| Crystal | Symmetry | System | measured | Functional | Remark | Calculated minimum direct band gap [eV] |
|---|---|---|---|---|---|---|
| wurtzite BeO | P6$_3$mc, No. 186 | - | band gap = 10.6 eV (wurtzite) | GW (G0W0@PBE) | - | 10.38 |
| CSe$_3$Zn | R$\bar{3}$c, No. 167 | - | - | PBE+D3(BJ) | doubtful: the gap is so narrow that the bands may be crossed or inverted | 0.259 |
| wurtzite Si$_{0.5}$Ge$_{0.5}$ | P6$_3$mc, No. 186 | +3.6% biaxial strain in the (0001) plane, other dimensions held | - | HSE06 | - | 0.520 |
| layered LiO$_2$Rh | - | - | - | HSE06@PBE | - | 3.257 |
| hexagonal O$_2$SY$_2$ | P$\bar{3}$m1, No. 164 | - | - | GW (G0W0@PBE) | - | 4.708 |
| alpha-NaFeO2-type BiKS$_2$ | - | on the lattice of TlBiS2 | unstrained BiKS2 (alloy, Fm-3m): band gap = 1.23 eV (diffuse reflectance) | LDA | - | 1.550 |
| rock-salt BaTe | - | -1% biaxial strain in the (110) plane | - | HSE06@PBE | - | 2.525 |
| 1T-S$_2$Sn | - | -1.6% biaxial strain in the (0001) plane | unstrained S2Sn (CdI2 type, P-3m1): smallest direct gap = 2.88 eV (single crystal, forbidden direct transitions, optical absorption) | HSE06@PBE | - | 2.707 |